TaSnSe2 in P-6m2, -2.25% uniaxial strain along [1-100], other dimensions held by rev-vdW-DF2 (remark: without LO-TO splitting) → highest-frequency Γ mode without LO–TO splitting 280 cm⁻¹
Na2SSnTe2 in P3m1 by PET-OMAD-S (machine-learned potential) (remark: without LO-TO splitting) → highest-frequency Γ mode without LO–TO splitting 242 cm⁻¹
Cu2O4ScY in P-3m1 by MACE-MPA-0+D3(BJ) (machine-learned potential) (remark: without LO-TO splitting) → highest-frequency Γ mode without LO–TO splitting 732 cm⁻¹
CuS2Sc in I-42d, sheared by +2.25% between the [001] and [110] axes by DFT (PBEsol) (remark: without LO-TO splitting) → highest-frequency Γ mode without LO–TO splitting 365 cm⁻¹
marcasite-type ruthenium dinitride, at 3 GPa by hybrid DFT (HSE06) (remark: without LO-TO splitting) → highest-frequency Γ mode without LO–TO splitting 1074 cm⁻¹
C4CaY in Cmmm, +3% axial strain in the [001] direction by DFT (r2SCAN) (remark: without LO-TO splitting) → highest-frequency Γ mode without LO–TO splitting 1824 cm⁻¹
cadmium hafnate in R-3, under biaxial strain of +2.4% in the (10-10) plane, other dimensions fixed by PET-OMAD-S (machine-learned potential) (remark: without LO-TO splitting) → highest-frequency Γ mode without LO–TO splitting 609 cm⁻¹
B4Ir2Ta in Immm by DFT (PBEsol) (remark: without LO-TO splitting) → highest-frequency Γ mode without LO–TO splitting 767 cm⁻¹
Al4As4SZn in R3m, constrained to the ZnGa4As4S lattice by DFT (PBEsol) (remark: without LO-TO splitting) → highest-frequency Γ mode without LO–TO splitting 444 cm⁻¹
BiIn4Sb3 in P-43m by DFT (r2SCAN) (remark: without LO-TO splitting) → highest-frequency Γ mode without LO–TO splitting 168 cm⁻¹
Pt5Au in P4/mmm, -2.4% biaxial strain in the (001) plane by SevenNet-0 (machine-learned potential) (remark: without LO-TO splitting) → highest-frequency Γ mode without LO–TO splitting 122 cm⁻¹
AgAu2In2Ni in C2, +3% (010) biaxial strain by PET-OMat-S (machine-learned potential) (remark: without LO-TO splitting) → highest-frequency Γ mode without LO–TO splitting 192 cm⁻¹
CdMgTe2 in P-4m2, at 1 GPa by DFT (PBEsol) (remark: without LO-TO splitting) → highest-frequency Γ mode without LO–TO splitting 264 cm⁻¹
WMn2Pt in P4/mmm, -0.8% uniaxial strain along [110] by DFT (PBEsol) (remark: without LO-TO splitting) → highest-frequency Γ mode without LO–TO splitting 269 cm⁻¹
TaPt2Ag in P4/mmm by PET-OMat-S (machine-learned potential) (remark: without LO-TO splitting) → highest-frequency Γ mode without LO–TO splitting 174 cm⁻¹
P2ScTiV2 in I4mm by DFT (PBEsol) (remark: without LO-TO splitting) → highest-frequency Γ mode without LO–TO splitting 402 cm⁻¹
BaMgGaSn2 in I-4m2 by DFT (PBEsol) (remark: without LO-TO splitting) → highest-frequency Γ mode without LO–TO splitting 220 cm⁻¹
Y6C3Se2S in C2/m, +1.5% biaxial strain in the (001) plane, other dimensions held by DFT (PBEsol) (remark: without LO-TO splitting) → highest-frequency Γ mode without LO–TO splitting 437 cm⁻¹
AlPt2V in Fm-3m by DFT (PBEsol) (remark: without LO-TO splitting) → highest-frequency Γ mode without LO–TO splitting 271 cm⁻¹
Li3NbSe3Te in R3m by PET-OMAD-S (machine-learned potential) (remark: without LO-TO splitting) → highest-frequency Γ mode without LO–TO splitting 402 cm⁻¹
CNSi2Zr4 in P-3m1 by PET-MAD-S 1.6 (machine-learned potential) (remark: without LO-TO splitting) → highest-frequency Γ mode without LO–TO splitting 561 cm⁻¹
Be2Hg2STe3 in Pmm2, -1% (001) biaxial strain by PET-OMAD-S+D3(BJ) (machine-learned potential) (remark: without LO-TO splitting) → highest-frequency Γ mode without LO–TO splitting 518 cm⁻¹
Cd2Hg2S3Se in Pmm2 by Stillinger-Weber (force field) (remark: without LO-TO splitting) → highest-frequency Γ mode without LO–TO splitting 364 cm⁻¹
AsGa4P2Sb in P3m1, -2% axial strain in the [1-100] direction by PET-OMat-S (machine-learned potential) (remark: without LO-TO splitting) → highest-frequency Γ mode without LO–TO splitting 343 cm⁻¹
InCdSb in P63mc by hybrid DFT (HSE06) (remark: without LO-TO splitting) → highest-frequency Γ mode without LO–TO splitting 123 cm⁻¹
BaAuSn in P63/mmc, +1.5% biaxial strain in the (11-20) plane, other dimensions held by hybrid DFT (HSE06) (remark: without LO-TO splitting) → highest-frequency Γ mode without LO–TO splitting 139 cm⁻¹
magnesium ditelluride in I4/mcm by DFT (PBEsol) (remark: without LO-TO splitting) → highest-frequency Γ mode without LO–TO splitting 176 cm⁻¹
AgI2K2ORb in I4mm by PET-MAD-S 1.6 (machine-learned potential) (remark: without LO-TO splitting) → highest-frequency Γ mode without LO–TO splitting 479 cm⁻¹
Ba2IrNiO6 in Fm-3m, +3% biaxial strain in the (001) plane, other dimensions held by DFT (r2SCAN) (remark: without LO-TO splitting) → highest-frequency Γ mode without LO–TO splitting 670 cm⁻¹
BiCs2LaS4 in P2/m, constrained to the Cs2LaBiSe4 lattice by DFT (r2SCAN) (remark: without LO-TO splitting) → highest-frequency Γ mode without LO–TO splitting 232 cm⁻¹
BiSeBr in P63mc, +0.75% biaxial strain in the (0001) plane by DFT-LDA (remark: without LO-TO splitting) → highest-frequency Γ mode without LO–TO splitting 192 cm⁻¹; vs measured: BiSeBr (Pnma): highest zone-centre phonon 180 cm⁻¹ (film, Raman)
BrOSr in C2/m, at 6 GPa by DFT-LDA (remark: without LO-TO splitting) → highest-frequency Γ mode without LO–TO splitting 874 cm⁻¹